PBE predicts that CdHgZn6S8 (P3m1) (+4.5% shear strain between [11-20] and [1-100]) has a calculated band gap of 0.83 eV.
HSE06 gives Cu2NiSe3 (P-6m2) (at 3 GPa) (remark: doubtful: the run may have ended in a false, metastable or unconverged electronic or spin state) a largest spin moment on one atom of 1.088 μB.
LDA predicts that VOF (Pnma) has a volume of 9.3 Å³ per atom.
SevenNet-l3i5 (machine-learned potential) gives the bismuth aluminum oxide BiAl3O6 (Cm, No. 8) a formation energy of -2.37 eV per atom.
Experimentally, AlSb (F-43m) has a volume of 28.86 Å³/atom (diffraction). PBEsol predicts that B1 AlSb has a volume of 23.1 Å³ per atom.
r2SCAN predicts that Ga3N2P (P3m1, No. 156) has a density of states within about 0.2 eV of the Fermi level of 0.056 states/eV per atom.
LDA gives CsCl-type LaZn (Pm-3m, No. 221) (biaxially strained by -3% in the (111) plane) a lowest optical phonon at the zone centre (negative if imaginary) of 107.8 cm⁻¹.
r2SCAN gives VHfZrNbO8 (I-4, No. 82) (external pressure of 4.5 GPa) a magnetic moment of 0.17 μB per atom.
r2SCAN predicts that ordered Ta0.5Nb0.5 (P21/m, No. 11) (remark: doubtful: it includes the strain energy of another functional's geometry) has a formation energy of 0.00 eV per atom.
PBEsol predicts that the scandium niobium oxide ScNbO4 (P21, No. 4) (same cell size and shape as YNbO4) has a mean distance to the nearest neighbour of 2.011 Å and a mean distance from the Sc site to its 7 nearest neighbours of 2.229 Å.
PBEsol gives the barium tantalum titanium oxide Ba3TaTi2O9 (Cmmm, No. 65) (under uniaxial strain of +0.5% in the [001] direction) a longest distance from Ti to its first shell of neighbours of 2.041 Å and a mean transverse strain of -0.122 %.
PBE+D3(BJ) gives ordered MoS0.25Se1.75 (P3m1, No. 156) (biaxially strained by -0.5% in the (0001) plane) a lattice constant a of 3.245 Å, a lattice constant c of 25.34 Å, a density of 6.962 g/cm³, a mean distance to the nearest neighbour of 2.504 Å, a shortest distance from Mo to its first shell of neighbours of 2.412 Å and a longest distance from Mo to its first shell of neighbours of 2.530 Å.
MACE-MPA-0 (machine-learned potential) gives the cobalt platinum silicide Co3PtSi4 (R3, No. 146) a lowest optical phonon at the zone centre (negative if imaginary) of 102.4 cm⁻¹.
r²SCAN+rVV10 gives ordered W0.25Mo0.75Te2 (Imm2, No. 44) (remark: doubtful: it includes the strain energy of another functional's geometry) a formation energy of -0.24 eV per atom.
PBE predicts that a nanosheet of hafnium vanadium sulfide HfVS4 has a magnetic moment of 0.17 μB per atom.
PBE predicts that the barium magnesium tantalum antimonide Ba3Mg2Ta3Sb10 (Amm2, No. 38) has a formation energy of -0.09 eV per atom.
PET-MAD-S 1.6+D3(BJ) (machine-learned potential) predicts that Ca2H2ClBr (P4mm, No. 99) has a formation energy of -1.72 eV per atom.
r2SCAN gives the Ti-Ta-Nb-Co compound TiTaNb2Co8 (R3m, No. 160) (biaxially strained by -3% in the (0001) plane) a strain normal to the (0001) plane of 2.296 %.
r2SCAN gives the Ti-Ta-Ni-Pt compound Ti2TaNi6Pt3 (Pmm2, No. 25) a volume of 12.9 Å³ per atom.
Experiment gives unstrained SrTiO3 (cubic perovskite, Pm-3m) a smallest direct gap of 3.75 eV. revPBE predicts that cubic SrTiO3 (under uniaxial strain of -2.4% in the [111] direction) has a calculated smallest direct gap of 2.135 eV.
LDA predicts that TaO2F (P42/mmc, No. 131) ((100) biaxial strain, ε∥ = -2.4%, ε⊥ = 0) has an energy relative to the unstrained cell of 36.12 meV/atom and a mean in-plane stress, positive in tension of -17.77 GPa.
PBEsol predicts that rock-salt CsF (biaxially strained by +3% in the (001) plane) has an energy relative to the unstrained cell of 6.773 meV/atom and a mean in-plane stress, positive in tension of 1.292 GPa.
PBEsol gives the lanthanum ruthenium phosphide LaRu4P12 (Im-3, No. 204) ((001) biaxial strain, ε∥ = -1.5%, ε⊥ = 0) a mean distance to the nearest neighbour of 2.321 Å, a shortest distance from P to its first shell of neighbours of 2.255 Å and a longest distance from P to its first shell of neighbours of 2.331 Å.
r2SCAN gives the silver copper antimonide AgCu2Sb (R-3m, No. 166) (external pressure of 4.5 GPa) a volume of 15.9 Å³ per atom.
PBEsol predicts that the hafnium tin oxide Hf2SnO6 (P-3m1, No. 164) has a calculated band gap of 2.59 eV.
Measurements on Ta2O5 (C2/c) find a = 12.785, b = 4.854, c = 5.528 Å (X-ray powder diffraction, on the paper's own axes). Measurements on Ta2O5 (rhombic) at ambient pressure find a density of 8.2 g/cm³. r2SCAN gives B-Ta2O5 (external pressure of 2 GPa) a lattice constant a of 12.80 Å, a lattice constant b of 4.847 Å, a lattice constant c of 5.517 Å, a density of 8.847 g/cm³, a mean distance to the nearest neighbour of 1.895 Å and a shortest distance from Ta to its first shell of neighbours of 1.843 Å.
LDA predicts that the calcium mercury arsenide CaHgAs (P63/mmc, No. 194) (remark: doubtful: it includes the strain energy of another functional's geometry) has a formation energy of -0.61 eV per atom.
When unstrained K2Sn2O3 (R-3m) is measured, the volume is 21.28 Å³/atom (diffraction). WC predicts that K2Sn2O3 (I213) (-0.8% biaxial strain in the (111) plane) has a volume of 20.1 Å³ per atom.
rev-vdW-DF2 predicts that SnGeSb4Te8 (R-3m) (at 3 GPa) has a volume of 29.8 Å³ per atom.
When Cs3Sb2Cl9 (P321) at ambient pressure is measured, the optical gap is 2.86 eV (single crystal, 295 K, UV-vis absorption edge). HSE06@PBE predicts that trigonal Cs3Sb2Cl9 (P321, No. 150) (external pressure of 2 GPa) has a calculated band gap of 2.72 eV.
Experiment gives unstrained Cd4HgTe5 (alloy, F-43m) a band gap of 1.05 eV (300 K, optical transmission). r2SCAN gives Cd4HgTe5 (Imm2) (+1% uniaxial strain along [100]) a calculated band gap of 0.74 eV.
LDA gives WCo7 (P4/mmm) a calculated band gap of 0.00 eV.